Calculated properties

| Crystal | Space group | Theory | Remark | Result | experimental value |
|---|---|---|---|---|---|
| Hg2BiBr | R-3m | PBE+D3(BJ) | - | formation energy from the elements -0.15 eV per atom | - |
| FeCo3 | P4/mmm | GGA-PBEsol | doubtful: it includes the strain energy of another functional's geometry | energy relative to the Pmm2 phase -16.94 meV atom⁻¹ | - |
| ordered Zr0.5Ti0.5O2 | P-4m2 | GW (G0W0 from PBE) | - | computed smallest direct gap 3.973 eV | Zr0.5Ti0.5O2 (alloy, Pbcn): band gap = 3.65 eV (diffuse reflectance at room temperature) |
| W5Ge4Si6 | Cm | GGA-PBEsol | - | N(E) within ~0.4 eV of EF 0.179 states/eV per atom | - |